Computed values

DFT-HSE06 run on Na2MgSiO4 in Pc finished: theoretical energy band gap = 5.66 eV
DFT-HSE06 run on RbSr(CO3)F in P-6m2 finished: theoretical energy band gap = 5.96 eV
DFT-HSE06 run on 3R-AgScO2 finished: theoretical energy band gap = 3.51 eV; vs expt.: optical gap 3.8 eV (powder, diffuse reflectance)
DFT-HSE06 run on orthorhombic RbLi2P in Pmmn finished: theoretical energy band gap = 1.56 eV
TASK run on orthorhombic LiBa3Zr5Ta3O21 in Cmc21 finished: theoretical energy band gap = 4.34 eV
revTPSS run on monoclinic Sr2Ag3In in Cm finished: theoretical energy band gap = 0.00 eV
DFT-HSE06 run on monoclinic BiRuO4 in P21/c finished: theoretical energy band gap = 1.35 eV
DFT-HSE06 run on cubic Rb3YF6 in Fm-3m finished: theoretical energy band gap = 7.91 eV
r2SCANh run on tetragonal Be2SnGeP4 in I-4 finished: theoretical energy band gap = 1.66 eV
DFT-r2SCAN run on Cu2CdSiTeSe3 in Cm finished: theoretical energy band gap = 0.70 eV
DFT-HSE06 run on rhombohedral LuBiTe3 in R3m finished: theoretical energy band gap = 1.42 eV
DFT-r2SCAN run on NaCl-type SnAs finished: theoretical energy band gap = 0.00 eV